DFT results

compound  space group  theory  result  measured
monoclinic zinc nickel iridium oxide Zn2NiIrO6  P2_1/c  r2SCAN+U shifted to the HSE06 gap  refractive index at long wavelengths 3.27; electronic permittivity 10.7; refractive index at 589 nm 3.55; birefringence at long wavelengths 0.597; birefringence at 589 nm 0.990; onset of direct absorption at 1 per μm 1.43 eV  -
rhombohedral Ca2CuO2Cl  R-3m  r2SCAN shifted to the HSE06 gap  refractive index at long wavelengths 1.87; electronic permittivity 3.51; refractive index at 589 nm 1.93; birefringence at long wavelengths 0.088; birefringence at 589 nm 0.114; Abbe number 20  -
monoclinic AgGeF6  C2/m  r2SCAN+rVV10 shifted to the HSE06 gap  refractive index at long wavelengths 1.57; electronic permittivity 2.48; refractive index at 589 nm 1.62; birefringence at long wavelengths 0.174; birefringence at 589 nm 0.212; onset of direct absorption at 1 per μm 3.25 eV  -
tetragonal Pb6(BAs4O16)(AsO4)  P-4  r2SCAN shifted to the HSE06 gap  refractive index at long wavelengths 1.94; electronic permittivity 3.75; refractive index at 589 nm 1.98; birefringence at long wavelengths 0.006; birefringence at 589 nm 0.007; Abbe number 29  -
orthorhombic potassium tungsten selenide K2WSe4  Pnma  r2SCAN+rVV10 shifted to the HSE06 gap  refractive index at long wavelengths 2.47; electronic permittivity 6.09; refractive index at 589 nm 3.09; birefringence at long wavelengths 0.093; birefringence at 589 nm 0.437; onset of direct absorption at 1 per μm 2.04 eV  -
orthorhombic Pu2OBr8  Immm  r2SCAN+rVV10 shifted to the HSE06 gap  refractive index at long wavelengths 2.30; electronic permittivity 5.31; refractive index at 589 nm 2.08; birefringence at long wavelengths 0.471; birefringence at 589 nm 0.448; onset of direct absorption at 1 per μm 1.22 eV  -
trigonal Li2Mg(SeO3)2  P-3  r2SCAN+rVV10 shifted to the HSE06 gap  refractive index at long wavelengths 1.74; electronic permittivity 3.02; refractive index at 589 nm 1.76; birefringence at long wavelengths 0.128; birefringence at 589 nm 0.137; Abbe number 43  -
triclinic platinum indium fluoride PtInF6  P-1  r2SCAN shifted to the HSE06 gap  refractive index at long wavelengths 1.67; electronic permittivity 2.80; refractive index at 589 nm 1.71; birefringence at long wavelengths 0.056; birefringence at 589 nm 0.076; Abbe number 22  -
monoclinic sodium silver rhenium oxide NaAgRe2O8  C2/m  r2SCAN+rVV10 shifted to the HSE06 gap  refractive index at long wavelengths 1.99; electronic permittivity 3.98; refractive index at 589 nm 2.05; birefringence at long wavelengths 0.151; birefringence at 589 nm 0.183; Abbe number 22  -
trigonal cesium lead tin chloride Cs3Pb2SnCl9  P-3m1  r2SCAN shifted to the HSE06 gap + SOC  refractive index at long wavelengths 2.09; electronic permittivity 4.37; refractive index at 589 nm 2.29; birefringence at long wavelengths 0.000; birefringence at 589 nm 0.006; onset of direct absorption at 1 per μm 1.27 eV  -
monoclinic bismuth manganese scandium oxide Bi2MnScO6  C2/c  r2SCAN+U shifted to the HSE06 gap  refractive index at long wavelengths 2.28; electronic permittivity 5.22; refractive index at 589 nm 2.36; birefringence at long wavelengths 0.106; birefringence at 589 nm 0.123; Abbe number 23  -
orthorhombic NaAuBr4·2H2O  Pnma  r2SCAN+rVV10 shifted to the HSE06 gap  refractive index at long wavelengths 2.11; electronic permittivity 4.47; refractive index at 589 nm 2.49; birefringence at long wavelengths 0.672; birefringence at 589 nm 1.102; onset of direct absorption at 1 per μm 2.21 eV  -
orthorhombic La2TaO4Cl3  Pmmn  r2SCAN shifted to the HSE06 gap  refractive index at long wavelengths 1.97; electronic permittivity 3.87; refractive index at 589 nm 2.01; birefringence at long wavelengths 0.053; birefringence at 589 nm 0.057; Abbe number 37  -
monoclinic C13H14N4S  Pc  r2SCAN+rVV10 shifted to the HSE06 gap  refractive index at long wavelengths 1.79; electronic permittivity 3.21; refractive index at 589 nm 1.84; birefringence at long wavelengths 0.123; birefringence at 589 nm 0.137; Abbe number 23  -
monoclinic Ba3OSeS  P2_1/m  r2SCAN+rVV10 shifted to the HSE06 gap  refractive index at long wavelengths 2.03; electronic permittivity 4.14; refractive index at 589 nm 2.14; birefringence at long wavelengths 0.048; birefringence at 589 nm 0.083; onset of direct absorption at 1 per μm 2.93 eV  -
rhombohedral thallium dysprosium protactinium sulfide Tl3Dy3PaS8  R-3m  r2SCAN+rVV10 shifted to the HSE06 gap  refractive index at long wavelengths 2.35; electronic permittivity 5.51; refractive index at 589 nm 2.49; birefringence at long wavelengths 0.003; birefringence at 589 nm 0.001; onset of direct absorption at 1 per μm 2.32 eV  -
monoclinic Tl3UBr2Cl6  C2/m  r2SCAN+rVV10 shifted to the HSE06 gap  refractive index at long wavelengths 2.09; electronic permittivity 4.35; refractive index at 589 nm 1.88; birefringence at long wavelengths 0.120; birefringence at 589 nm 0.397; onset of direct absorption at 1 per μm 1.57 eV  -
ZrTiO4  C2/m  r2SCAN shifted to the HSE06 gap  refractive index at long wavelengths 2.07; electronic permittivity 4.29; refractive index at 589 nm 2.13; birefringence at long wavelengths 0.088; birefringence at 589 nm 0.098; Abbe number 27  ZrTiO4 (Pbcn): refractive index = 2.2 (film, at 500 nm)
Hf3SiO8  I-42m  r2SCAN shifted to the HSE06 gap  refractive index at long wavelengths 2.01; electronic permittivity 4.05; refractive index at 589 nm 2.04; birefringence at long wavelengths 0.051; birefringence at 589 nm 0.055; Abbe number 55  -
cubic CsCdCl3  Pm-3m  r2SCAN+rVV10 shifted to the HSE06 gap  refractive index at long wavelengths 1.79; electronic permittivity 3.22; refractive index at 589 nm 1.83; Abbe number 32; onset of direct absorption at 1 per μm 3.85 eV; computed onset above band gap 0.67 eV  CsCdCl3 (P63/mmc): refractive index = 1.737 (at 589 nm, in the basal plane, grain immersion in white light)
rhombohedral calcium bismuth titanium oxide CaBi2TiO6  R3  r2SCAN shifted to the HSE06 gap + SOC  refractive index at long wavelengths 2.37; electronic permittivity 5.63; refractive index at 589 nm 2.50; birefringence at long wavelengths 0.125; birefringence at 589 nm 0.164; Abbe number 14  -
monoclinic cesium potassium thallium fluoride CsKTl2F4  P2/m  r2SCAN shifted to the HSE06 gap  refractive index at long wavelengths 1.75; electronic permittivity 3.06; refractive index at 589 nm 1.79; birefringence at long wavelengths 0.027; birefringence at 589 nm 0.037; Abbe number 26  -
BaPtF  R-3m  r2SCAN shifted to the HSE06 gap  refractive index at long wavelengths 3.11; electronic permittivity 9.66; refractive index at 589 nm 4.36; birefringence at long wavelengths 1.198; birefringence at 589 nm 2.702; onset of direct absorption at 1 per μm 1.58 eV  -
ZnNiScO4  C2/c  r2SCAN+U shifted to the HSE06 gap  refractive index at long wavelengths 2.30; electronic permittivity 5.27; refractive index at 589 nm 2.70; birefringence at long wavelengths 0.241; birefringence at 589 nm 0.212; onset of direct absorption at 1 per μm 2.21 eV  -
orthorhombic zinc manganese nitride Zn2MnN3  Cmc2_1  r2SCAN shifted to the HSE06 gap  refractive index at long wavelengths 3.05; electronic permittivity 9.32; refractive index at 589 nm 3.50; birefringence at long wavelengths 0.264; birefringence at 589 nm 0.286; onset of direct absorption at 1 per μm 1.59 eV  -
monoclinic holmium mercury oxide Ho2HgO4  C2/m  r2SCAN shifted to the HSE06 gap  refractive index at long wavelengths 2.06; electronic permittivity 4.26; refractive index at 589 nm 2.12; birefringence at long wavelengths 0.141; birefringence at 589 nm 0.157; Abbe number 28  -
monoclinic zinc chromium tungsten oxide Zn2CrWO6  P2_1/c  r2SCAN+U shifted to the HSE06 gap  refractive index at long wavelengths 2.48; electronic permittivity 6.13; refractive index at 589 nm 2.64; birefringence at long wavelengths 0.156; birefringence at 589 nm 0.327; onset of direct absorption at 1 per μm 1.57 eV  -
cubic cesium strontium tin bromide Cs4SrSn3Br12  Im-3m  r2SCAN+rVV10 shifted to the HSE06 gap  refractive index at long wavelengths 2.13; electronic permittivity 4.52; refractive index at 589 nm 2.64; onset of direct absorption at 1 per μm 2.03 eV; computed onset above band gap 0.02 eV; onset of direct absorption at 10 per μm 2.39 eV  -
monoclinic bismuth osmium oxide Bi5Os2O12  C2/m  r2SCAN shifted to the HSE06 gap  refractive index at long wavelengths 2.88; electronic permittivity 8.29; refractive index at 589 nm 2.29; birefringence at long wavelengths 0.590; birefringence at 589 nm 0.827; onset of direct absorption at 1 per μm 1.02 eV  -
monoclinic lithium manganese iodide LiMnI3  C2/m  r2SCAN+U+rVV10 shifted to the HSE06 gap  refractive index at long wavelengths 1.95; electronic permittivity 3.82; refractive index at 589 nm 2.02; birefringence at long wavelengths 0.031; birefringence at 589 nm 0.034; Abbe number 22  -
monoclinic cesium lithium neptunium selenide Cs2Li2NpSe4  C2/m  r2SCAN+rVV10 shifted to the HSE06 gap  refractive index at long wavelengths 2.23; electronic permittivity 4.97; refractive index at 589 nm 2.42; birefringence at long wavelengths 0.125; birefringence at 589 nm 0.217; onset of direct absorption at 1 per μm 2.28 eV  -
monoclinic Sn2P2O7  C2/c  r2SCAN+rVV10 shifted to the HSE06 gap  refractive index at long wavelengths 1.95; electronic permittivity 3.79; refractive index at 589 nm 2.04; birefringence at long wavelengths 0.200; birefringence at 589 nm 0.293; Abbe number 12  -